DFT results

At the hybrid DFT (HSE06) level, KZn2(BO3)Cl2 in R32 shows a calculated band gap of 5.52 eV. When it is measured, the optical gap is 6.42 eV (UV absorption edge). According to hybrid DFT (HSE06), CaGa₂I₆ in #146 has a calculated band gap of 3.32 eV. According to r2SCAN+rVV10, lithium fluoride in #225 has a calculated band gap of 10.38 eV. As measured, it has a band gap of 14.2 eV (single crystal, direct). According to DFT (r2SCAN), YPd₂Zn₉ in #141 has a calculated band gap of 0.00 eV. According to HSEsol, Mg₃Cd₈Zn₄SnTe₁₆ in #82 has a calculated band gap of 0.80 eV. At the hybrid DFT (HSE06) level, CuGaSnS4 in I-4 shows a calculated band gap of 2.12 eV. According to HSE06+D3, Li2SnSiS4 in I-42m has a calculated band gap of 2.40 eV. At the G0W0 with spin-orbit coupling level, BaB₂Se₆ in #12 shows a calculated band gap of 2.47 eV. According to hybrid DFT (HSE06), ZnBeTe₂ in #115 has a calculated band gap of 2.57 eV. According to hybrid DFT (HSE06), CrAsO4 in Pnma has a calculated band gap of 4.31 eV. According to hybrid DFT (HSE06), MnHg₈As₇P₈ in #8 has a calculated band gap of 0.00 eV. According to DFT (r2SCAN), palladium metaarsenate in #162 has a calculated band gap of 1.91 eV. At the hybrid DFT (HSE06) level, ScIrO₃ in #62 shows a calculated band gap of 3.16 eV. At the r2SCAN+rVV10 level, AgIn15Se16S8 in P1 shows a calculated band gap of 0.27 eV. At the r2SCANh level, BaTbAgTe₃ in #63 (remark: 4f levels left out) shows a calculated band gap of 1.51 eV. According to r2SCAN+rVV10, Sc₂GeSe₄ in #227 has a calculated band gap of 0.82 eV. According to hybrid DFT (HSE06), SrZrN₂ in #166 has a calculated band gap of 1.17 eV. At the DFT (r2SCAN) level, Fe₆Ga₂B in #189 shows a calculated band gap of 0.00 eV. According to hybrid DFT (HSE06), Ga₂Al₄O₉ in #12 has a calculated band gap of 5.53 eV. According to DFT (r2SCAN), Nb₈Rh₂₃Al in #123 has a calculated band gap of 0.00 eV. According to hybrid DFT (HSE06), Ba₇ZrTa₈O₁₆N₈ in #6 has a calculated band gap of 0.00 eV. According to hybrid DFT (HSE06), LaYTe₃ in #62 has a calculated band gap of 0.65 eV. At the DFT (r2SCAN) level, CuSi₂Sb₃ in #9 shows a calculated band gap of 0.00 eV. According to hybrid DFT (HSE06), Pb₂CdTeO₆ in #14 has a calculated band gap of 3.33 eV. At the rev-vdW-DF2 level, AlSb₇(PO₄)₈ in #8 shows a calculated band gap of 3.65 eV. At the hybrid DFT (HSE06) level, Tl₃GdI₆ in #14 shows a calculated band gap of 3.66 eV. At the G0W0 with spin-orbit coupling level, 8H-zinc sulphide in #186 shows a calculated band gap of 3.73 eV. In the lab, it shows a band gap of 3.83 eV (8H). According to hybrid DFT (HSE06), GaSiTe in #166 has a calculated band gap of 1.39 eV. According to hybrid DFT (HSE06), ScSbTe₃ in #62 has a calculated band gap of 1.15 eV. At the DD-RSH-CAM with spin-orbit coupling level, hexagonal cadmium sulphide shows a calculated band gap of 2.76 eV. In the lab, it shows a band gap of 2.42 eV (bulk). At the hybrid DFT (HSE06) level, GdBN₂ in #167 shows a calculated band gap of 3.29 eV. At the hybrid DFT (HSE06) level, boron nitride in #42 shows a calculated band gap of 4.75 eV. In the lab, BN (hexagonal (hBN), P63/mmc) shows an optical gap of 5.9 eV (electron energy loss spectroscopy).